DFT results

Crystal; Symmetry; System; Method; Remark; Result; measured
cubic Cd2P5; F-43m, No. 216; -; r²SCAN; -; magnetic moment per atom 0.0 μB/atom; -
monoclinic Cs3K2Ti8O18; Pm, No. 6; -; r²SCAN; -; "G-modulus 24 GPa; Young's modulus 60 GPa"; -
monoclinic KLi2TaSi4O12; C2, No. 5; -; r²SCAN; -; "G-modulus 32 GPa; Young's modulus 84 GPa"; -
orthorhombic La12AlGe8Si3; Amm2, No. 38; -; r²SCAN; -; "energy above the convex hull of competing phases 43 meV atom⁻¹; density of states at the Fermi level 0.48 per eV per atom"; -
hexagonal Zr3Co11B4; P6/mmm, No. 191; -; r²SCAN; -; theoretical Eg 0.0 eV; -
monoclinic NaLiZn2Ga2Si6S6; C2/m, No. 12; -; r2SCAN+rVV10, for its lowest face; -; "specific surface energy 0.34 J/m2; E_vac − E_VBM for this surface 3.95 eV"; -
orthorhombic InAl3As4; Pmn21, No. 31; -; derived from a search for surface states (r2SCAN); may differ on a face or cut of like energy; surface band gap as a percentage of the bulk gap at the semi-local level 90 %; -
orthorhombic CaBi2Ta2O9 (calcium bismuth tantalate); Cmc21, No. 36; -; r²SCAN; -; volume per atom 13 Å³ per atom; volume = 13.21 Å³/atom (diffraction)
rhombohedral GdRu15RhGe15; R3, No. 146; (02-21)-oriented surface; r²SCAN; -; surface energy γ 1.6 J/m2; -
cubic Be27S26; F-43m, No. 216; (110)-oriented surface; r²SCAN; -; r²SCAN adsorption energy E_ads of molecularly adsorbed H2 -0.06 eV; -
tetragonal CsSc2Ge2; I4/mmm, No. 139; -; r2SCAN+rVV10; -; "mass density 3.80 g/cm^3; cohesive energy per atom 3.82 eV per atom; density of states at the Fermi level 0.89 per eV per atom"; -
cubic TaNb3Fe4Ru4Al4; P-43m, No. 215; temperature: 300, doping: 20; a constant relaxation time in r2SCAN with spin-orbit coupling; -; "Seebeck coefficient at 300 K and an electron concentration of 10²⁰ cm⁻³ in the constant relaxation time approximation -76 uV/K; Seebeck coefficient at 300 K and a hole concentration of 10²⁰ cm⁻³ in the constant relaxation time approximation 154 uV/K"; -
tetragonal Ba2SrO2(O2); P4/nmm, No. 129; -; r²SCAN; -; "G-modulus 40 GPa; Young's modulus 103 GPa"; -
orthorhombic KSi2As2; Immm, No. 71; -; r2SCAN+rVV10; -; volume per atom 27 Å³ per atom; -
ScHf2NbGe8; Imm2; -; r²SCAN; -; magnetic moment per atom 0.0 μB/atom; -
tetragonal Na4W11Si18; P4/nmm, No. 129; -; r2SCAN+rVV10; the magnetic order is undecided; magnetic moment per atom 0.0 μB/atom; -
monoclinic Zr4WC5; C2/m, No. 12; -; r²SCAN; -; formation energy per atom -0.8 eV per atom; -
rhombohedral Zr3B4C; R-3m, No. 166; -; r²SCAN; -; compression modulus 236 GPa; -
triclinic Mn10AlSi9N20; P1, No. 1; -; r²SCAN; -; "maximum on-site magnetic moment 3.77 μ_B; volume magnetization μ0M 0.03 T; energy by which FM order is favored over the best competing order -361 meV per magnetic atom"; -
Zn2Ge3O8; Cmc21; (130) surface; r²SCAN; -; surface energy γ 1.2 J/m2; -
orthorhombic Y17Zr2N21; Pmmm, No. 47; -; r²SCAN; -; "flatness of the Wulff polyhedron 3.82; area fraction of the dominant facet family in the Wulff shape 71 %"; -
monoclinic NaCa2YTe4; P2/m, No. 10; -; r2SCAN+rVV10; -; magnetic moment per atom 0.0 μB/atom; -
BeSnP2; I-42d; -; an optimally tuned hybrid (PBE-based); -; "tuned short-range exact-exchange mixing parameter 21.6 %; ⟨r²⟩ − ⟨r⟩² of the Wannier function used for tuning 6.85 Å²"; -
monoclinic BeGe2Si28N40; Pm, No. 6; -; r²SCAN; -; "mass density 3.39 g/cm^3; cohesive energy per atom 5.88 eV per atom"; -
Hg2(HF)(OH)2F2; P21; -; r2SCAN+rVV10; -; "mass density 6.90 g/cm^3; energy above the convex hull of competing phases 40 meV atom⁻¹; cohesive energy per atom 2.94 eV per atom"; -
tetragonal Na5Bi4S9; I4/mmm, No. 139; -; r2SCAN+rVV10; -; formation energy per atom -0.9 eV per atom; -
orthorhombic CuGePSe; Pca21, No. 29; -; r²SCAN; -; "G-modulus 41 GPa; Young's modulus 105 GPa"; -
CoRh2; P-6m2; -; r²SCAN; -; "maximum on-site magnetic moment 2.20 μ_B; volume magnetization μ0M 0.00 T; Fermi-level spin polarization magnitude 0.00 %; energy by which FM order is favored over the best competing order -18.3 meV per magnetic atom"; -
triclinic Hf15WO32; P1, No. 1; -; r²SCAN; the magnetic order is undecided; magnetic moment per atom 0.0 μB/atom; -
rhombohedral Zr6Cu3P8; R-3m, No. 166; -; r²SCAN; -; "mass density 5.50 g/cm^3; energy above the convex hull of competing phases 35 meV atom⁻¹; cohesive energy per atom 5.42 eV per atom; density of states at the Fermi level 0.28 per eV per atom"; -
Mg2PtSn2O8; C2/m; -; HSE06; -; "theoretical Eg (direct) 4.34 eV; mass density 6.45 g/cm^3; energy above the convex hull of competing phases 42 meV atom⁻¹"; -
ZrTiIn2Si3Te; Cmcm; -; r2SCAN+rVV10; -; "mass density 6.08 g/cm^3; energy above the convex hull of competing phases 42 meV atom⁻¹; cohesive energy per atom 4.68 eV per atom; density of states at the Fermi level 0.28 per eV per atom"; -